Calculated properties

Task: estimate the BLYP result for I6 Pd1 Rb2(111) (#225) (6.4 Å thick film).
Answer: calculated energy gap 0.49 eV

As measured, bulk Ba1 Si2 (Pnma) has a band gap of 1.24 eV (diffuse reflectance).
Task: estimate the TASK result for Ba1 Si2(001) (#212) (5.0 Å thick film) (remark: doubtful: so small a gap may close between the k-points).
Answer: calculated energy gap 0.06 eV